cubic Mg₃SiN in Pm-3m; PBEsol; B_0: 86 GPa
orthorhombic ScHf₂Ir₂PdBiSb₂ in Imm2; r2SCAN; magnetic moment per atom: 0.00 μB/atom
triclinic (BF₃)(CF₄)₂(ClO₂F) in P1, gap: G0W0; G0W0 from r2SCAN; computed lowest direct QP bandgap (G0W0, before subtracting the exciton binding energy): 9.59 eV
bismuthinite (Bi₂S₃); r2SCAN+D4; magnetic moment per atom: 0.00 μB/atom
tetragonal ZrSi₂ in P4₂/nmc, (116) slab; r2SCAN; work function φ: 4.26 eV [expt.: ZrSi2 (Cmcm): work function = 3.95 eV]
triclinic Ga₂OF₄ in P-1, (011) slab; r2SCAN; specific surface energy: 0.54 J/m2
Ge2TeSe in R3m; r2SCAN+rVV10; B_0: 39 GPa [expt.: Ge2TeSe (alloy, R3m): bulk modulus = 43 GPa (synchrotron powder XRD in a diamond anvil cell)]
wurtzite InSb; HSE06, on the structure from r2SCAN+rVV10, of the electrons alone, at long wavelengths; HSE06 birefringence: 0.060; refractive index n (HSE06): 3.635 [expt.: InSb (F-43m): refractive index = 4]
rhombohedral LaLuO₃ in R-3, temperature: 300; Boltzmann equation in PET-MAD, on a structure that the potential relaxed and DFT didn't; mean LTC at 300 K (phonon Boltzmann equation, machine-learned force field): 6.04 W/m-K; highest principal lattice thermal conductivity at 300 K from the Peierls–Boltzmann equation with a machine-learned force field: 6.41 W/m-K; lowest principal lattice thermal conductivity (LTC) at 300 K from a phonon BTE calculation with a machine learning potential (MLP): 5.31 W/m-K; lattice thermal conductivity anisotropy ratio κ_max/κ_min at 300 K (BTE, machine-learned potential): 1.21; MLIP-BTE average κ_lat at 300 K with no isotope scattering: 6.04 W/m-K; average phonon broadening relative to mode frequency at 300 K from the BTE with a machine-learning force field: 2.70 %
NaGaTe2 in Pmc21; DD-r2SCANH with spin-orbit coupling; computed E_g: 1.60 eV
Ca3N2 in R-3c; r2SCAN; lattice thermal conductivity along the a axis at 300 K from the Boltzmann transport equation with r2SCAN: 6.96 W/m-K; b-axis lattice thermal conductivity at 300 K from the Boltzmann transport equation with r2SCAN: 6.96 W/m-K; c-axis lattice thermal conductivity at 300 K from the Boltzmann transport equation with r2SCAN: 8.21 W/m-K; MFP below which phonons contribute 50% of κ_lat at 300 K (r²SCAN, BTE): 35.1 nm; isotropic average of the lattice thermal conductivity tensor at 300 K without isotopic disorder (phonon Boltzmann equation, r2SCAN meta-GGA): 7.46 W/m-K; fractional four-phonon contribution to the inverse lifetime of heat-carrying phonons at 300 K from Boltzmann transport theory at the r2SCAN level: 3.5 %
orthorhombic MoRuP; r2SCAN; B_0: 277 GPa
tetragonal PbHg₃Au₈O₁₆ in P-4; r2SCAN+rVV10; mass density: 11.82 g/cm3; E_coh per atom: 3.32 eV atom⁻¹
monoclinic K₃Li₂Cu₃Ti₄O₁₂ in C2/m; r2SCAN+U; optical dielectric constant: 4.92; minimum optical phonon frequency at q = 0: 65 cm-1; maximum phonon frequency ω_max at Γ (with NAC): 765 cm-1; wavenumber of the lowest infrared-active vibration: 113 cm-1; static birefringence: 2.42
BaCa4Ge2N6 in C2/m; r2SCAN; V/N: 15.9 Å^3/atom
orthorhombic MgTe₂ in Pbca, temperature: 600, bands: hse06, carriers: holes, doping: 19; AMSET without the carriers' screening of phonons (r2SCAN's bands fitted to HSE06's, with spin-orbit coupling); Seebeck coefficient calculated with AMSET at 600 K and a hole concentration of 10¹⁹ cm⁻³: 443 μV/K; p-type PF_max (AMSET, 600 K): 14.3 μW/(cm K²); doping-optimised p-type AMSET power factor along the most favourable axis at 600 K: 19.7 μW/(cm K²); AMSET p-type PF_best/PF_worst at 600 K and the optimal doping for the best axis: 2.1; ZT_max (p-type, T = 600 K, κ_ph assumed): 0.62
Re14RuOs in P-6m2; r2SCAN; B_0: 385 GPa
monoclinic Ga₂O₃, temperature: 300; r2SCAN; c-axis lattice thermal conductivity at 300 K from the Boltzmann transport equation with r2SCAN: 16.91 W/m-K; r2SCAN-calculated κ_ph/CLTE at T = 300 K: 3.43 MW/m [expt.: thermal conductivity = 21 W/(m K) (β)]
tetragonal NbVN in P4/nmm, spin-orbit: if heavy; phonons alone in r2SCAN, at 300 K; phonon contribution to the electrical resistivity at 300 K at the r2SCAN level, with any spin-orbit coupling (SOC) correction included: 19.23 μΩ cm; conduction-electron mean free path at 300 K calculated with r2SCAN plus any correction for spin-orbit interaction: 5.8 nm
rhombohedral Mg₂AlNbO₆ in R3, temperature: 300; r2SCAN; c-axis lattice thermal conductivity at 300 K from the Boltzmann transport equation with r2SCAN: 7.47 W/m-K
cubic ordered Cd₀.₅Zn₀.₅Al₂O₄ in F-43m, (311) slab; r2SCAN (remark: may be polar); specific surface energy: 1.66 J/m2
Ba4ZnGaN4 in I41/amd, (001) surface; r2SCAN+rVV10 (remark: perhaps lowered by a distortion); specific surface energy: 0.65 J/m2
hexagonal HfTaCP in P6₃mc; r2SCAN; computed E_g: 0.00 eV
monoclinic ordered BiSbTe₀.₅Se₂.₅S in Cm; r2SCAN+rVV10; rigidity modulus: 13 GPa; Young modulus: 34 GPa